DFT results

formula  space group  lab value  method  bulk modulus [GPa]
MgB2C2  P2221  -  PBEsol  161
Li7BiSe2  Immm  -  r²SCAN  31
gallium orthoarsenate  Imma  -  r2SCAN+rVV10  116
Ta17C9N10  C2/m  -  r²SCAN  313
Zr4Ru3Ag2  I4/mmm  -  r²SCAN  143
KLiAgAsSe2S2  C2  -  r2SCAN+rVV10  32
MnCoPtSn  P42/mmc  -  r²SCAN  161
arsenic(III) telluride  Pnn2  As2Te3 (C2/m): bulk modulus = 24 GPa (powder, high-pressure X-ray diffraction)  r2SCAN+rVV10  19
Ta2WAu  P4/mmm  -  r²SCAN  230
Hf3Bi2N2  R-3m  -  r2SCAN+D4  71
K2Hf(AsO4)2  P-3  -  r²SCAN  41
MgGa2GeP4  I-4  -  r²SCAN  79
Ca4ZnSi3  Imm2  -  r²SCAN  51
C14 TmMg2  -  -  r²SCAN  47
GeAs2O7  P-1  -  r2SCAN+rVV10  71
Sr2MgCdAs2Se  R3m  -  r²SCAN  50